Computed values

Compound, Space group, Case, Functional, Remark, Result, experiment
(100)-oriented S2 Zr1 surface, P21/m, 4.8-Å-thick slab, optB88-vdW, doubtful: it includes the strain energy of another functional's geometry, surface formation energy 0.4 J/m², -
Mo2 Nb1 Pt1, P42/mmc, "neutral Mo on the Pt site, 32-atom simulation cell", DFT (r2SCAN), -, electronic DOS in a window of about ±0.4 eV centered on the Fermi energy 0.987 states/eV per atom, -
ordered In0.5Ga0.5As, R3, -, hybrid DFT (HSE06), -, computed energy gap between occupied and unoccupied states 0.089 eV, -
Cs2NiBrCl5, I4mm, "I substituting for Cl (site 1 of 2), 20% I", EV93, doubtful, 589 nm reflectivity 12.75 %; real part of the complex refractive index at 589 nm 1.554; 589 nm extinction coefficient 0.775, -
Co1 In1 Rh1 Ti1, I-4m2, -, DFT (r2SCAN), -, electronic DOS in a window of about ±0.4 eV centered on the Fermi energy 0.368 states/eV per atom; largest atomic spin magnetic moment 1.548 μ_B, -
Ag1 Ga1 P2 S6, C2, "ultrathin sheet, 2-layer", PBEsol+D3(BJ), -, ionisation energy 5.8 eV, -
Ca1 In9 La2, P4/mmm, "neutral In vacancy (site 1 of 4), 24-atom supercell, elemental reference states", PET-OMat-S (machine-learned potential), -, formation energy E_f 0.9 eV, -
Zr2SSe3, Pmn21, "sheet, 2 layers", r²SCAN+rVV10, doubtful, CBM depth below vacuum 5.2 eV, -
NaSrGaF6, P312, "neutral F vacancy, 27-atom cell, from the pure elements", DFT (PBEsol), -, formation energy E_f 5.7 eV, -
Cr, Pm-3n, -, r²SCAN+rVV10, -, electronic DOS in a window of about ±0.4 eV centered on the Fermi energy 0.722 states/eV per atom, -
Ag2 Bi2 O2 S1 Se1, P4mm, "Te dopant on a Se site, 1 in every 4 substituted", rVV10, -, ΔE_sub 0.4 eV, -
C54 TiSi2, Fddd, "In substituting for Si, 1 in 24", hybrid DFT (HSE06), -, electronic DOS in a window of about ±0.4 eV centered on the Fermi energy 0.310 states/eV per atom, -
ordered Sn0.5Si2.5C, P-42m, -, PET-OMAD-S (machine-learned potential), doubtful: it relaxed to a cell whose proportions differ from the given one's by over 8%, maximum phonon frequency at Γ (simulation cell) 864.0 cm-1, -
Mn1 Se1, I-4m2, -, DFT (PBEsol), -, computed max. energy gap near E_F 1.023 eV; computed energy gap between occupied and unoccupied states 1.023 eV, "Mn1 Se1 (NaCl type, Fm-3m): band gap 2.5 eV"
Al1 N1 Ni1 Sc1, P4/nmm, -, PET-OMat-S (machine-learned potential), -, volume per atom 13 A^3/atom, -
F1 Mo1 O4 Sc1, C2/m, "neutral O vacancy (site 2 of 3), 28-atom simulation cell", r²SCANh, -, computed max. energy gap near E_F 2.686 eV; computed energy gap between occupied and unoccupied states 2.207 eV, -
BaSrBi2NiTe2O12, R3, -, DFT (r2SCAN), -, heat of formation -1.8 eV/atom, -
(11-20)-oriented C2 Ga1 Se1 Ti4 surface, P-6m2, 7.8-Å-thick slab, rMS-RPBEl, doubtful: it includes the strain energy of another functional's geometry, surface formation energy 2.1 J/m², -
zircon ScVO4, -, "Ga dopant on a vanadium site, 1 in every 8 substituted", DFT (PBEsol), -, computed max. energy gap near E_F 2.574 eV; computed energy gap between occupied and unoccupied states 0.000 eV, "undoped ScVO4 (I41/amd): optical gap 3.49 eV (77 K, lowest band of the luminescence excitation spectrum)"
(100)-oriented Mo4 Sc3 surface, I4/mmm, 7.9-Å-thick slab, hybrid DFT (HSE06), -, computed energy band gap 0.0 eV, -
Rh5 V3, Amm2, -, DFT (PBEsol), -, heat of formation -0.4 eV/atom, -
NiAs-type AlP, P63/mmc, "As substituting for Al, 1 in 18", hybrid DFT (HSE06), doubtful: it includes the strain energy of another functional's geometry, ΔE_sub 1.8 eV, -
Ba2 La1 O6 Ru1, R-3, "Nb dopant on a Ba site, 1 in every 8 substituted", hybrid DFT (HSE06), not the ground state; doubtful, computed max. energy gap near E_F 1.027 eV, -
Ag1 Br1 Cl3 Cs2 Li1, Pmm2, -, hybrid DFT (HSE06), -, average Cl nearest-neighbor distance 2.515 Å, -